RbNaBaH4 (I4mm) | rev-vdW-DF2 | cell volume per atom 19 Å³/atom
BaCuIn6 (P4/mmm) | r2SCAN meta-GGA | cell volume per atom 26 Å³/atom
Y2Pd2In (Cmmm) | r2SCAN meta-GGA | cell volume per atom 23 Å³/atom
MgSnTe2 (P4/mmm) | vdW-DF-cx | cell volume per atom 29 Å³/atom
β-arsenic telluride (R-3m) | optB86b-vdW | cell volume per atom 28 Å³/atom; vs experiment: As2Te3 (C2/m): volume = 28.25 Å³/atom (diffraction)
CaPd2Al2 (P4/nmm) | DFT (PBEsol) | cell volume per atom 19 Å³/atom
Li2Si2O5 (Ccc2) | r2SCAN+rVV10 | cell volume per atom 11 Å³/atom; vs experiment: volume = 11.23 Å³/atom (293 K, diffraction)
Li4AlH3O2 (P-3m1) | r2SCAN+D4 | cell volume per atom 8 Å³/atom
Ca2GeS4 (Pnma) | r2SCAN+rVV10 | cell volume per atom 25 Å³/atom
Nb2MoC3 (P63/mmc) | r2SCAN meta-GGA | cell volume per atom 11 Å³/atom
antifluorite sodium sulfide (Fm-3m) | DFT (PBEsol) | cell volume per atom 23 Å³/atom; vs experiment: volume = 23.39 Å³/atom (diffraction)
radium sulfide (RaS) (Cmcm) | rev-vdW-DF2 | cell volume per atom 33 Å³/atom